Al1 As8 Ga5 In2 (P3m1, #156); DFT-r2SCAN; mass per unit volume 5.173 g/cm3; nearest-neighbor distance averaged over all atoms 2.486 Å; a 4.071 Å; lattice constant c 26.94 Å; average As-site bond length (4 nearest neighbors) 2.505 Å
Ba1 S3 Zr1 (R3̄c, #167); DFT-HSE06; mass per unit volume 4.320 g/cm3; nearest-neighbor distance averaged over all atoms 2.656 Å; a 7.122 Å; lattice constant c 17.05 Å; average Zr-site bond length (6 nearest neighbors) 2.532 Å
Ca1 Cd5 P4 (P3̄m1, #164); DFT-r2SCAN; mass per unit volume 5.493 g/cm3; nearest-neighbor distance averaged over all atoms 2.687 Å; a 4.262 Å; lattice constant c 13.95 Å; average first-shell bond length around the Cd site 2.736 Å
Al3 Ga1 Sc2 (R3̄m, #166); DFT-r2SCAN; mass per unit volume 3.763 g/cm3; nearest-neighbor distance averaged over all atoms 2.806 Å; a 5.323 Å; lattice constant c 12.98 Å; average Ga-site bond length (6 nearest neighbors) 2.653 Å
Mg1 Se1 Sr1 Te1 (R3m, #160); DFT-r2SCAN; mass per unit volume 4.639 g/cm3; nearest-neighbor distance averaged over all atoms 2.964 Å; a 4.314 Å; lattice constant c 21.22 Å; average Mg-site bond length (6 nearest neighbors) 2.930 Å
Pd5 Tl1 (Cmmm, #65); DFT-r2SCAN; mass per unit volume 12.77 g/cm3; nearest-neighbor distance averaged over all atoms 2.779 Å; a 3.984 Å; b-axis length 11.82 Å; lattice constant c 4.068 Å; average Pd-site bond length (12 nearest neighbors) 2.824 Å
Au2 K1 Rb1 (P4/mmm, #123); DFT-r2SCAN; mass per unit volume 6.671 g/cm3; nearest-neighbor distance averaged over all atoms 3.429 Å; a 4.027 Å; lattice constant c 7.959 Å; average K-site bond length (14 nearest neighbors) 3.652 Å
Sr2Ni2In3Sn3 (C2); DFT-r2SCAN; mass per unit volume 6.756 g/cm3; nearest-neighbor distance averaged over all atoms 2.701 Å; a 6.615 Å; b-axis length 11.13 Å; lattice constant c 6.631 Å; β (conventional cell) 91.13 deg
ZnSiO3 (R32); DFT-r2SCAN; mass per unit volume 5.316 g/cm3; nearest-neighbor distance averaged over all atoms 1.831 Å; a 4.901 Å; lattice constant c 12.74 Å; average Si-site bond length (6 nearest neighbors) 1.811 Å [measured: ZnSiO3 (amorphous): density = 3.86 g/cm³ (glass)]
Al1 Bi4 In3 (P4̄m2, #115); DFT-r2SCAN; mass per unit volume 6.790 g/cm3; nearest-neighbor distance averaged over all atoms 2.868 Å; a 4.714 Å; lattice constant c 13.29 Å; average Bi-site bond length (4 nearest neighbors) 2.884 Å
Bi1 Br1 Ca3 Cl2 (P4/mmm, #123); DFT-r2SCAN; mass per unit volume 3.597 g/cm3; nearest-neighbor distance averaged over all atoms 2.998 Å; a 6.087 Å; lattice constant c 5.982 Å; average Bi-site bond length (6 nearest neighbors) 3.026 Å
CaYPt2Cd (C2); DFT-r2SCAN; mass per unit volume 9.579 g/cm3; nearest-neighbor distance averaged over all atoms 2.804 Å; average nearest-neighbor distance around Ca (CN = 15) 3.353 Å; average nearest-neighbor distance around Y (CN = 15) 3.347 Å
Ni2In-type Zr₂Al; DFT-r2SCAN; mass per unit volume 5.637 g/cm3; nearest-neighbor distance averaged over all atoms 2.875 Å; a 4.899 Å; lattice constant c 5.936 Å; average first-shell bond length around the Zr site 3.114 Å [measured: a = 4.894, c = 5.928 Å (Ni2In type); Zr2Al (phase not stated): density = 5.654 g/cm³ (X-ray density)]
Cu2 Hf1 Zr3 (P4/mmm, #123); DFT-r2SCAN; mass per unit volume 8.405 g/cm3; nearest-neighbor distance averaged over all atoms 2.884 Å; a 3.191 Å; lattice constant c 11.24 Å; average first-shell bond length around the Zr site 3.026 Å
Ba3As3P3N8O6 (P1); DFT-HSE06; mass per unit volume 4.818 g/cm3; nearest-neighbor distance averaged over all atoms 1.772 Å; a 6.466 Å; b-axis length 7.537 Å; lattice constant c 7.593 Å; average nearest-neighbor distance around P (CN = 4) 1.614 Å
Ag1 Au2 Br1 Se3 Te1 (Cm, #8); DFT-r2SCAN; mass per unit volume 7.006 g/cm3; nearest-neighbor distance averaged over all atoms 2.533 Å; a 9.571 Å; b-axis length 8.295 Å; lattice constant c 5.697 Å; β (conventional cell) 97.39 deg
Mg1 S4 Te2 Zn5 (Cm, #8); DFT-HSE06; mass per unit volume 4.368 g/cm3; nearest-neighbor distance averaged over all atoms 2.416 Å; a 14.95 Å; b-axis length 4.048 Å; lattice constant c 9.592 Å; β (conventional cell) 105.7 deg
Cd1 Mg3 S4 (P4̄3m, #215); DFT-r2SCAN; mass per unit volume 2.791 g/cm3; nearest-neighbor distance averaged over all atoms 2.464 Å; a 5.714 Å; average nearest-neighbor distance around Mg (CN = 4) 2.453 Å; average nearest-neighbor distance around Cd (CN = 4) 2.541 Å
AlW4 (I4/m); DFT-r2SCAN; mass per unit volume 16.18 g/cm3; nearest-neighbor distance averaged over all atoms 2.686 Å; a 7.015 Å; lattice constant c 3.180 Å; average Al-site bond length (8 nearest neighbors) 2.778 Å
InAl3Sb4 (Amm2); DFT-r2SCAN; mass per unit volume 4.602 g/cm3; nearest-neighbor distance averaged over all atoms 2.691 Å; a 4.432 Å; b-axis length 8.868 Å; lattice constant c 12.54 Å; average Sb-site bond length (4 nearest neighbors) 2.716 Å
Ni3TeO6-type ScSbMn₂O₆; DFT-r2SCAN (remark: not the ground state); mass per unit volume 5.349 g/cm3; nearest-neighbor distance averaged over all atoms 2.019 Å; a 5.341 Å; lattice constant c 14.04 Å; average Mn-site bond length (6 nearest neighbors) 2.231 Å [measured: a = 5.342, c = 14.06 Å (powder, 300 K, combined neutron and X-ray Rietveld refinement)]
Bi1 Cd3 Cl1 I2 (Pm, #6); DFT-HSE06; mass per unit volume 4.865 g/cm3; nearest-neighbor distance averaged over all atoms 2.772 Å; a 7.513 Å; b-axis length 4.814 Å; lattice constant c 7.895 Å; β (conventional cell) 92.86 deg
Ir3 Li3 Si2 Sn1 Ti3 (Imm2, #44); DFT-r2SCAN; mass per unit volume 9.087 g/cm3; nearest-neighbor distance averaged over all atoms 2.550 Å; a 4.276 Å; b-axis length 12.85 Å; lattice constant c 6.093 Å; average nearest-neighbor distance around Sn (CN = 8) 2.707 Å
Mo1 N6 Ta5 (P6̄, #174); DFT-r2SCAN; mass per unit volume 13.30 g/cm3; nearest-neighbor distance averaged over all atoms 2.074 Å; a 5.194 Å; lattice constant c 5.796 Å; average Mo-site bond length (6 nearest neighbors) 2.160 Å